Simulation summary

We ran r2SCAN meta-GGA on BiLiCa (P4/nmm) and found that its mean atomic volume is 26.5 Å³/atom. We ran HSE06+D3 on InGaO3 (Cmc21) (+2% biaxial strain in the (010) plane) and found that its mean atomic volume is 12.9 Å³/atom. Experiment gives unstrained InGaO3 (P63/mmc) a volume of 11.42 Å³/atom (diffraction). When Al3ReZr3Si2 (P-62m) is calculated with SevenNet-l3i5 (machine-learned potential), the isotropic shear modulus μ (Hill approximation) is 42.27 GPa, the Hill-averaged Young's modulus is 114.9 GPa, the C11 is 179.6 GPa, the C12 is 106.7 GPa, the C13 is 115.3 GPa and the C33 is 187.3 GPa. We ran r2SCAN-L on sodium hexafluorohafnate (Immm) and found that its mean atomic volume is 12.1 Å³/atom. We ran r2SCAN meta-GGA on IrSn4 (Ccce) (+1% uniaxial strain along [001]) and found that its mean atomic volume is 23.4 Å³/atom. In the lab, unstrained IrSn4 (I41/acd) shows a volume of 22.66 Å³/atom (diffraction). When NiVAs (Pnma) is calculated with r2SCAN meta-GGA, the cell parameter a is 6.162 angstrom, the unit-cell parameter b is 3.523 angstrom, the unit cell dimension c is 7.096 angstrom, the density is 7.956 g/cm³, the mean nearest-neighbour distance is 2.361 angstrom and the shortest As–X distance (X in the first shell) is 2.278 angstrom. We ran HSE12 on Ga3AlN3P (Ima2) and found that its computed band-gap energy is 0.48 eV. When NiPt2Fe3 (C2/m) (at 9 GPa) is calculated with AM05, the magnetic moment per atom is 1.58 Bohr magnetons per atom. We ran DFT (PBEsol) on InCoTiSc (P4mm) and found that its mean atomic volume is 16.9 Å³/atom. We ran DFT (PBEsol) on Cu3RuNi (Imm2) (+1.12% shear strain between [010] and [100]) and found that its computed band-gap energy is 0.00 eV. We ran rMS-RPBEl on PbMnSb2O8 (Cmmm) (on the lattice of MnSnSb2O8) and found that its magnetic moment per atom is 0.39 Bohr magnetons per atom. When Li2Co5Fe (I4/mmm) is calculated with PBEsol+DMFT, the maximum dynamically screened moment of a d shell in the paramagnetic state is 1.977 μB and the largest instantaneous d-shell magnetic moment is 2.427 μB. We ran DFT (PBEsol) on titanium monoantimonide (P213) and found that its Poisson's ratio from the Hill-averaged bulk and shear moduli is 0.264, its longitudinal wave velocity of the polycrystalline aggregate is 5.231 km/s, its S-wave velocity of the polycrystalline material is 2.962 km/s and its Debye temperature derived from elastic moduli is 367.2 K. When Bi2STeH2 (P-3m1) is calculated with WC, the D(E) averaged from about 0.2 eV below to about 0.2 eV above EF is 0.091 states/eV per atom. When FeCo4Ga3 (R-3m) (-2% biaxial strain in the (0001) plane) is calculated with MACE-MPA-0 (machine-learned potential), the strain energy Es is 12.57 meV/atom and the average in-plane stress (tensile positive) is -8.741 GPa. When CrO2Cl2 (P21) (at 1 GPa) is calculated with rev-vdW-DF2, the computed band-gap energy is 1.97 eV. We ran MACE-MPA-0 (machine-learned potential) on ordered Sn0.75Ge0.25O (P2/c) and found that its formation energy from the elements is -1.21 eV/atom. We ran HSE06 hybrid DFT on Li8Si (I4/mmm) and found that its computed band-gap energy is 0.00 eV. We ran DFT (PBEsol) on CoU2S5 (C2/c) (+4.5% biaxial strain in the (001) plane) and found that its distance from S to its farthest first-shell neighbor is 2.787 angstrom and its lattice strain perpendicular to the (001) planes is -3.298 %. When Fe2Co2Pd4As3P (Fmm2) is calculated with HSE06 hybrid DFT, the D(E) averaged from about 0.4 eV below to about 0.4 eV above EF is 0.397 states/eV per atom. We ran rev-vdW-DF2 on ordered Sn0.5Ge0.5O (Pc) (+1% biaxial strain in the (010) plane) and found that its mean atomic volume is 18.1 Å³/atom. We ran HSEsol on La2NiSb (Pnma) (+1% uniaxial strain along [001]) and found that its mean atomic volume is 26.9 Å³/atom. We ran r2SCAN meta-GGA on IGZO (R3m) (+1.5% biaxial strain in the (11-20) plane) and found that its conduction-band effective mass is 0.22 m₀. In the lab, unstrained InGaZnO4 (amorphous) shows an electron mass of 0.34 m_e. When SrZnO2 (R-3m) is calculated with TASK, the harmonic mean of the directional hole effective masses is 1.554 m₀.